Computed values

formula & symmetry & case & observed & method & V/N [Å3/atom] \\
\hline
AlGa$_{4}$BN$_{6}$ & P3m1 & - & - & MACE-MPA-0 (machine-learned potential) & 10.5 \\
Pb2HfNbO6 & P4/mmm & -0.75% biaxial strain in the (001) plane & - & PBEsol & 13.4 \\
alpha-ZrSi & Pnma & - & volume = 17.41 Å³/atom (diffraction) & vdW-DF-cx & 17.5 \\
AuCuPtSn & F$\bar{4}$3m & - & - & revPBE & 17.3 \\
NiAu$_{2}$O$_{4}$ & I4$_{1}$/a & biaxial ε$_{∥}$ = -0.5%, (001) plane & - & PBE & 12.2 \\
PtGe$_{2}$ & Pnnm & biaxial ε$_{∥}$ = +2%, (001) plane & unstrained PtGe2 (Pnnm): volume = 17.39 Å³/atom (diffraction) & r²SCAN & 18.0 \\
FeSi-type RuSi & P213 & - & - & LAK & 13.4 \\
GeSiO4 & P21 & -0.5% biaxial strain in the (001) plane & - & PET-OMat-S (machine-learned potential) & 15.3 \\